First-principles data

r2SCAN+rVV10 gives trigonal MoSe<sub>3</sub>TeZr (P3m1, #156) ((0001) in-plane biaxial strain of -0.5%) a V/N of 24 Å3/atom. MACE-MPA-0 (machine-learned potential) predicts that TiAgB (Cmcm) has a V/N of 13 Å3/atom. GFN1-xTB (tight binding) predicts that 3R-MoSe<sub>2</sub> (uniaxially strained by -1% along [11-20]) (remark: doubtful: it relaxed to a cell whose proportions differ from the given one's by over 8%) has a V/N of 20 Å3/atom. GFN1-xTB (tight binding) gives Ge2Sn2Si3C (Amm2) a V/N of 22 Å3/atom. GGA-PBEsol gives hexagonal B<sub>2</sub>Rh<sub>3</sub>Sc (P6/mmm, #191) a V/N of 12 Å3/atom. LDA gives A15 W ((110) in-plane biaxial strain of -1.2%) a V/N of 15 Å3/atom. In experiments on unstrained W (Pm-3n), the volume is 16.42 Å³/atom (diffraction). rVV10 predicts that TiMoS4 (R3m) has a V/N of 19 Å3/atom. MS2 gives cubic AlTe (Fm-3m, #225) a V/N of 24 Å3/atom.